{"formula": "C10H8Br2F2Sb2Pt", "sg": "P-1", "case": "+2% biaxial strain in the (100) plane", "xc": "HSE06+D3", "cell parameter a [Å]": 3.978, "b lattice parameter [Å]": 9.021, "unit-cell edge length c [Å]": 10.26, "ρ [g/cm^3]": 3.516, "⟨d_NN⟩ [Å]": 1.355, "shortest C–X distance (X in the first shell) [Å]": 1.080}
{"formula": "Xe (xenon)", "sg": "P63/mmc", "case": "at p = 2 GPa", "xc": "HSE06+D3", "cell parameter a [Å]": 4.107, "unit-cell edge length c [Å]": 6.707, "ρ [g/cm^3]": 4.450, "⟨d_NN⟩ [Å]": 4.107, "shortest Xe–X distance (X in the first shell) [Å]": 4.107, "longest Xe–neighbour distance in the first coordination sphere [Å]": 4.107, "measured": "Xe (P63/mmc): a = 4.34 Å (film, 26 K); Xe (fcc, Fm-3m) at ambient pressure: density = 3.66 g/cm³ (88 K)"}
{"formula": "In3GaAs2Sb2", "sg": "Amm2", "xc": "DFT-r2SCAN", "cell parameter a [Å]": 4.394, "b lattice parameter [Å]": 8.834, "unit-cell edge length c [Å]": 12.48, "ρ [g/cm^3]": 5.536, "⟨d_NN⟩ [Å]": 2.633, "shortest In–X distance (X in the first shell) [Å]": 2.644}
{"formula": "Be2Zn5S7", "sg": "R3m", "xc": "DFT-HSE06", "cell parameter a [Å]": 3.719, "unit-cell edge length c [Å]": 64.33, "ρ [g/cm^3]": 3.681, "⟨d_NN⟩ [Å]": 2.246, "shortest S–X distance (X in the first shell) [Å]": 2.093, "longest S–neighbour distance in the first coordination sphere [Å]": 2.340}
{"formula": "Pd5Pt2", "sg": "C2/m", "case": "biaxial ε_∥ = +1%, (001) plane", "xc": "DFT-r2SCAN", "cell parameter a [Å]": 8.851, "b lattice parameter [Å]": 3.960, "unit-cell edge length c [Å]": 6.097, "ρ [g/cm^3]": 14.45, "⟨d_NN⟩ [Å]": 2.743, "shortest Pd–X distance (X in the first shell) [Å]": 2.733}
{"formula": "Al2YLaO6", "sg": "Imm2", "case": "at p = 12 GPa", "xc": "DFT-r2SCAN", "cell parameter a [Å]": 5.204, "b lattice parameter [Å]": 7.338, "unit-cell edge length c [Å]": 5.237, "ρ [g/cm^3]": 6.274, "⟨d_NN⟩ [Å]": 1.950, "shortest La–X distance (X in the first shell) [Å]": 2.346}
{"formula": "pyrite-type zinc dioxide", "case": "[111] axis strained uniaxially by +3%", "xc": "DFT-HSE06", "cell parameter a [Å]": 4.918, "ρ [g/cm^3]": 5.442, "⟨d_NN⟩ [Å]": 1.679, "shortest Zn–X distance (X in the first shell) [Å]": 2.110, "longest Zn–neighbour distance in the first coordination sphere [Å]": 2.130, "mean transverse normal strain [%]": -0.859, "measured": "unstrained ZnO2 (Pa-3): density = 5.5 g/cm³; unstrained ZnO2 (cubic, Pa-3): a = 4.871 Å (X-ray diffraction)"}
{"formula": "Sn5STe4", "sg": "R3m", "case": "biaxial ε_∥ = +2%, (11-20) plane", "xc": "DFT-PBEsol", "cell parameter a [Å]": 4.430, "unit-cell edge length c [Å]": 54.22, "ρ [g/cm^3]": 6.241, "⟨d_NN⟩ [Å]": 2.983, "shortest Sn–X distance (X in the first shell) [Å]": 2.766, "longest Sn–neighbour distance in the first coordination sphere [Å]": 3.367}
{"formula": "In5Ag8Ni", "sg": "Amm2", "case": "biaxial ε_∥ = -1%, (001) plane", "xc": "DFT-r2SCAN", "cell parameter a [Å]": 4.557, "b lattice parameter [Å]": 3.079, "unit-cell edge length c [Å]": 36.76, "ρ [g/cm^3]": 9.631, "⟨d_NN⟩ [Å]": 2.844, "shortest Ni–X distance (X in the first shell) [Å]": 2.864}
{"formula": "Cu4La4As3P", "sg": "Imm2", "xc": "DFT-r2SCAN", "cell parameter a [Å]": 4.116, "b lattice parameter [Å]": 17.22, "unit-cell edge length c [Å]": 7.140, "ρ [g/cm^3]": 6.991, "⟨d_NN⟩ [Å]": 2.625, "shortest P–X distance (X in the first shell) [Å]": 2.307}
{"formula": "CrW3O12", "sg": "Cm", "case": "at p = 10 GPa", "xc": "DFT-r2SCAN", "cell parameter a [Å]": 10.41, "b lattice parameter [Å]": 10.46, "unit-cell edge length c [Å]": 3.808, "ρ [g/cm^3]": 6.370, "⟨d_NN⟩ [Å]": 1.751, "shortest O–X distance (X in the first shell) [Å]": 1.595}
{"formula": "Nb3TaAs2N2", "sg": "Cm", "case": "at p = 4.5 GPa", "xc": "DFT-r2SCAN", "cell parameter a [Å]": 11.32, "b lattice parameter [Å]": 3.104, "unit-cell edge length c [Å]": 6.528, "ρ [g/cm^3]": 9.582, "⟨d_NN⟩ [Å]": 2.333, "shortest N–X distance (X in the first shell) [Å]": 2.235}
{"formula": "PtCoBa2N", "sg": "P4/mmm", "case": "at p = 4 GPa", "xc": "DFT-PBEsol", "cell parameter a [Å]": 5.485, "unit-cell edge length c [Å]": 3.449, "ρ [g/cm^3]": 8.684, "⟨d_NN⟩ [Å]": 2.435, "shortest Co–X distance (X in the first shell) [Å]": 1.724, "longest Co–neighbour distance in the first coordination sphere [Å]": 1.724}
{"formula": "Zn4LaBa3", "sg": "P4/mmm", "xc": "DFT-PBEsol", "cell parameter a [Å]": 3.904, "unit-cell edge length c [Å]": 15.67, "ρ [g/cm^3]": 5.647, "⟨d_NN⟩ [Å]": 3.333}
{"formula": "Zn5MgS3Te3", "sg": "P3m1", "case": "[11-20] axis strained uniaxially by +1.5%", "xc": "DFT-PBEsol", "cell parameter a [Å]": 4.084, "unit-cell edge length c [Å]": 19.88, "ρ [g/cm^3]": 4.753, "⟨d_NN⟩ [Å]": 2.453, "shortest Zn–X distance (X in the first shell) [Å]": 2.312, "longest Zn–neighbour distance in the first coordination sphere [Å]": 2.636}
{"formula": "InAlB2P4", "sg": "P3m1", "case": "-3% biaxial strain in the (0001) plane", "xc": "DFT-r2SCAN", "cell parameter a [Å]": 3.471, "unit-cell edge length c [Å]": 12.39, "ρ [g/cm^3]": 3.690, "⟨d_NN⟩ [Å]": 2.113, "shortest B–X distance (X in the first shell) [Å]": 1.957, "longest B–neighbour distance in the first coordination sphere [Å]": 2.099}
{"formula": "beta-lead monoxide", "sg": "Pbcm", "case": "at p = 4 GPa", "xc": "r2SCAN+rVV10", "cell parameter a [Å]": 5.639, "b lattice parameter [Å]": 5.254, "unit-cell edge length c [Å]": 4.694, "ρ [g/cm^3]": 10.66, "⟨d_NN⟩ [Å]": 2.227, "shortest Pb–X distance (X in the first shell) [Å]": 2.227, "measured": "PbO (Pbcm): a = 5.891, b = 5.489, c = 4.775 Å (diffraction, on the paper's own axes); PbO (massicot, Pbcm) at ambient pressure: density = 9.4 g/cm³"}
{"formula": "Pd3SeS5", "sg": "R3", "case": "biaxial ε_∥ = -2%, (0001) plane", "xc": "r2SCAN+D3(BJ)", "cell parameter a [Å]": 6.085, "unit-cell edge length c [Å]": 15.07, "ρ [g/cm^3]": 5.759, "⟨d_NN⟩ [Å]": 2.390, "shortest Se–X distance (X in the first shell) [Å]": 2.480, "longest Se–neighbour distance in the first coordination sphere [Å]": 2.480}
{"formula": "PtFe2", "sg": "P-3m1", "case": "at p = 10 GPa", "xc": "DFT-PBEsol", "cell parameter a [Å]": 4.116, "unit-cell edge length c [Å]": 5.058, "ρ [g/cm^3]": 13.73, "⟨d_NN⟩ [Å]": 2.483, "shortest Fe–X distance (X in the first shell) [Å]": 2.474, "longest Fe–neighbour distance in the first coordination sphere [Å]": 2.967}
{"formula": "C10H15N3O8", "sg": "P1", "xc": "HSE06+D3", "cell parameter a [Å]": 5.264, "b lattice parameter [Å]": 7.640, "unit-cell edge length c [Å]": 8.365, "ρ [g/cm^3]": 1.655, "⟨d_NN⟩ [Å]": 1.103}
{"formula": "Co2RhSc3Ge3", "sg": "Amm2", "xc": "DFT-r2SCAN", "cell parameter a [Å]": 3.814, "b lattice parameter [Å]": 11.15, "unit-cell edge length c [Å]": 6.578, "ρ [g/cm^3]": 6.810, "⟨d_NN⟩ [Å]": 2.539}
{"formula": "Ta5Ti2", "sg": "I4/mmm", "xc": "DFT-r2SCAN", "cell parameter a [Å]": 3.314, "unit-cell edge length c [Å]": 22.77, "ρ [g/cm^3]": 13.29, "⟨d_NN⟩ [Å]": 2.836, "shortest Ti–X distance (X in the first shell) [Å]": 2.824, "longest Ti–neighbour distance in the first coordination sphere [Å]": 3.314}
{"formula": "NbS2", "sg": "R-3m", "case": "-1.2% biaxial strain in the (0001) plane", "xc": "r2SCAN+D3(BJ)", "cell parameter a [Å]": 3.330, "unit-cell edge length c [Å]": 18.22, "ρ [g/cm^3]": 4.472, "⟨d_NN⟩ [Å]": 2.466, "shortest S–X distance (X in the first shell) [Å]": 2.466, "longest S–neighbour distance in the first coordination sphere [Å]": 2.466, "measured": "unstrained NbS2 (rhombohedral, R3m): density = 4.4 g/cm³ (298 K)"}
{"formula": "Sc4P2SbAsO16", "sg": "Immm", "xc": "DFT-r2SCAN", "cell parameter a [Å]": 6.362, "b lattice parameter [Å]": 6.678, "unit-cell edge length c [Å]": 11.72, "ρ [g/cm^3]": 4.633, "⟨d_NN⟩ [Å]": 1.811, "shortest Sb–X distance (X in the first shell) [Å]": 1.895}